{"compound": "In2GaP3", "space_group": "I-4m2, no. 119", "method": "DFT (PBEsol)", "elastic stiffness coefficient c33 [GPa]": 106.3, "elastic stiffness coefficient c44 [GPa]": 48.32, "ν_VRH": 0.279, "empirically predicted hardness HV [GPa]": 5.609, "longitudinal sound velocity vl (polycrystalline) [km/s]": 5.125, "S-wave velocity of the polycrystalline material [km/s]": 2.838}
{"compound": "ordered MgZr0.5Ti0.5O3", "space_group": "P4/mmm, no. 123", "method": "DFT (PBEsol)", "elastic stiffness coefficient c33 [GPa]": 346.9, "elastic stiffness coefficient c44 [GPa]": 54.17}
{"compound": "ordered Si0.5Ge0.5", "space_group": "R-3m, no. 166", "method": "optB88-vdW", "elastic stiffness coefficient c33 [GPa]": 159.8, "elastic stiffness coefficient c44 [GPa]": 49.88}
{"compound": "NaLaTi2O6 (sodium lanthanum titanate)", "space_group": "P4/mmm, no. 123", "method": "DFT (PBE)", "elastic stiffness coefficient c33 [GPa]": 310.0, "elastic stiffness coefficient c44 [GPa]": 81.01}
{"compound": "WTaSe4", "space_group": "P-3m1, no. 164", "method": "rVV10", "elastic stiffness coefficient c33 [GPa]": 57.94, "elastic stiffness coefficient c44 [GPa]": 10.01}
{"compound": "PbSi9", "space_group": "I-4m2, no. 119", "method": "GFN1-xTB (tight binding)", "elastic stiffness coefficient c33 [GPa]": 109.9, "elastic stiffness coefficient c44 [GPa]": 38.33}
{"compound": "CsHgIBr2", "space_group": "P4/mmm", "method": "DFT (PBE)", "elastic stiffness coefficient c33 [GPa]": 37.69, "elastic stiffness coefficient c44 [GPa]": 5.64, "ν_VRH": 0.336, "longitudinal sound velocity vl (polycrystalline) [km/s]": 2.448, "S-wave velocity of the polycrystalline material [km/s]": 1.217, "θD from elastic constants [K]": 119.4}
{"compound": "1T-platinum(IV) sulfide", "space_group": "P-3m1, no. 164", "system": "on the lattice of PtSe2", "method": "PBE+D3(BJ)", "elastic stiffness coefficient c33 [GPa]": 8.04, "elastic stiffness coefficient c44 [GPa]": 22.23, "ν_VRH": 0.072}
{"compound": "InPO3", "space_group": "R3m", "method": "rev-vdW-DF2", "elastic stiffness coefficient c33 [GPa]": 194.4, "elastic stiffness coefficient c44 [GPa]": 12.28, "ν_VRH": 0.349}
{"compound": "WC-type niobium mononitride", "space_group": "P-6m2, no. 187", "expt.": "NbN (hexagonal epsilon-NbN, P63/mmc): Poisson's ratio 0.272 (ceramic, 300 K, ultrasonic interferometry), longitudinal speed of sound 8.77 km/s (ceramic, 300 K, ultrasonic interferometry), transverse speed of sound 4.91 km/s (ceramic, 300 K, ultrasonic interferometry); NbN (phase not stated): Debye temperature 309 K", "method": "DFT (LDA)", "elastic stiffness coefficient c33 [GPa]": 838.5, "elastic stiffness coefficient c44 [GPa]": 244.9, "ν_VRH": 0.228, "longitudinal sound velocity vl (polycrystalline) [km/s]": 8.904, "S-wave velocity of the polycrystalline material [km/s]": 5.288, "θD from elastic constants [K]": 795.0}
{"compound": "PbGe3", "space_group": "P3m1, no. 156", "method": "DFT (LDA)", "elastic stiffness coefficient c33 [GPa]": 120.1, "elastic stiffness coefficient c44 [GPa]": 29.26}
{"compound": "TaC", "space_group": "P63mc", "method": "DFT (PBE)", "elastic stiffness coefficient c33 [GPa]": 269.0, "elastic stiffness coefficient c44 [GPa]": 75.08}
{"compound": "LaSc2N3", "space_group": "P-3m1, no. 164", "method": "DFT (r2SCAN)", "elastic stiffness coefficient c33 [GPa]": 378.9, "elastic stiffness coefficient c44 [GPa]": 112.5}
{"compound": "InAl2As3", "space_group": "I-4m2, no. 119", "method": "DFT (LDA)", "elastic stiffness coefficient c33 [GPa]": 99.46, "elastic stiffness coefficient c44 [GPa]": 46.60}
{"compound": "TaW2N3", "space_group": "P-6m2, no. 187", "method": "DFT (PBE)", "elastic stiffness coefficient c33 [GPa]": 702.3, "elastic stiffness coefficient c44 [GPa]": 130.2}
{"compound": "wurtzite CdSe", "space_group": "P63mc", "expt.": "C33 83.6 GPa (hexagonal, single crystal, constant electric field), C44 13.4 GPa (hexagonal, single crystal, 298 K), Poisson's ratio 0.37, longitudinal speed of sound 3.68 km/s (polycrystal, 295 K, ultrasonic pulse-echo), transverse speed of sound 1.622 km/s (polycrystal, 295 K, ultrasonic pulse-echo), Debye temperature 181 K", "method": "PBEsol+D3(BJ)", "elastic stiffness coefficient c33 [GPa]": 95.53, "elastic stiffness coefficient c44 [GPa]": 11.92, "ν_VRH": 0.401, "longitudinal sound velocity vl (polycrystalline) [km/s]": 3.715, "S-wave velocity of the polycrystalline material [km/s]": 1.509, "θD from elastic constants [K]": 169.4}
{"compound": "Te (tellurium)", "space_group": "P3121, no. 152", "expt.": "C33 71.7 GPa (single crystal), C44 31.8 GPa (single crystal), Poisson's ratio 0.33 (hexagonal), longitudinal speed of sound 2610 m/s (hexagonal, 293 K), transverse speed of sound 1.41 km/s (polycrystal, 98% dense, ultrasonic pulse-echo), Debye temperature 153 K (low temperature limit)", "method": "DFT (r2SCAN)", "elastic stiffness coefficient c33 [GPa]": 62.61, "elastic stiffness coefficient c44 [GPa]": 25.30, "ν_VRH": 0.218, "longitudinal sound velocity vl (polycrystalline) [km/s]": 2.366, "S-wave velocity of the polycrystalline material [km/s]": 1.420, "θD from elastic constants [K]": 142.1}
{"compound": "CdPbAs2", "space_group": "P-4m2, no. 115", "method": "DFT (PBE)", "elastic stiffness coefficient c33 [GPa]": 54.94, "elastic stiffness coefficient c44 [GPa]": 23.21, "ν_VRH": 0.326, "longitudinal sound velocity vl (polycrystalline) [km/s]": 3.211, "S-wave velocity of the polycrystalline material [km/s]": 1.631, "θD from elastic constants [K]": 172.9}
{"compound": "HfSSe", "space_group": "P3m1, no. 156", "method": "rev-vdW-DF2", "elastic stiffness coefficient c33 [GPa]": 39.46, "elastic stiffness coefficient c44 [GPa]": 11.54, "ν_VRH": 0.213}
{"compound": "CdZn5Te6", "space_group": "P3m1", "method": "DFT (LDA)", "elastic stiffness coefficient c33 [GPa]": 106.0, "elastic stiffness coefficient c44 [GPa]": 18.80}
{"compound": "GaYN2", "space_group": "P3m1, no. 156", "method": "DFT (PBE)", "elastic stiffness coefficient c33 [GPa]": 169.4, "elastic stiffness coefficient c44 [GPa]": 32.77, "ν_VRH": 0.355, "longitudinal sound velocity vl (polycrystalline) [km/s]": 5.783, "S-wave velocity of the polycrystalline material [km/s]": 2.744, "θD from elastic constants [K]": 370.5}
{"compound": "In2O3", "space_group": "P-3m1", "method": "vdW-DF-C09", "elastic stiffness coefficient c33 [GPa]": 148.9, "elastic stiffness coefficient c44 [GPa]": 69.92}
{"compound": "Li2NiH4", "space_group": "I4/mmm, no. 139", "method": "DFT (r2SCAN)", "elastic stiffness coefficient c33 [GPa]": 78.07, "elastic stiffness coefficient c44 [GPa]": 5.89, "ν_VRH": 0.297, "longitudinal sound velocity vl (polycrystalline) [km/s]": 5.057, "S-wave velocity of the polycrystalline material [km/s]": 2.718, "θD from elastic constants [K]": 444.6}
{"compound": "RuCoSi4", "space_group": "P4/mmm", "method": "DFT (r2SCAN)", "elastic stiffness coefficient c33 [GPa]": 253.8, "elastic stiffness coefficient c44 [GPa]": 106.1}